| crystal | space group | system | method | calculated band gap [eV] | observed |
|---|---|---|---|---|---|
| Hf6NbCr2In3 intermetallic | Cmmm, No. 65 | - | HSE06 | 0.00 | - |
| LaNi4Cu intermetallic | F-43m, No. 216 | - | HISS | 0.00 | LaNi4Cu (Haucke compound, P6/mmm): band gap 0 eV (a metal, no gap) |
| BeCdGeOS3 | P1, No. 1 | +2% biaxial strain in the (010) plane, other dimensions held | r2SCAN | 2.12 | - |
| L12 FePd3 | - | +3% biaxial strain in the (110) plane | LDA | 0.00 | unstrained FePd3 (Pm-3m): band gap 0 eV (a metal, no gap) |
| AgAlS2 | R-3m | - | PBEsol | 1.58 | AgAlS2 (I-42d): band gap 3.19 eV (single crystal, 300 K, thermoreflectance) |
| La3Tl3S3TeSe2 | Cm | - | HSE06 | 2.41 | - |
| ScInN2 (scandium indium nitride) | C2/m, No. 12 | - | DD-RSH-CAM | 2.54 | - |
| B19 AuCd | - | - | PBEsol | 0.00 | - |
| Ge5SSe2Te2 | Cm, No. 8 | - | HSE06 | 0.67 | - |
| InAl2P3 (indium aluminum phosphide) | Imm2, No. 44 | at 4 GPa | r²SCAN+rVV10 | 1.73 | - |
| AlAs3Ga3P | Amm2, No. 38 | - | DD-r²SCANH | 1.89 | - |
| GaTaO4 (gallium tantalum oxide) | C2/m, No. 12 | - | HSE06 | 5.82 | GaTaO4 (P2/c): band gap 4.61 eV (powder, diffuse reflectance) |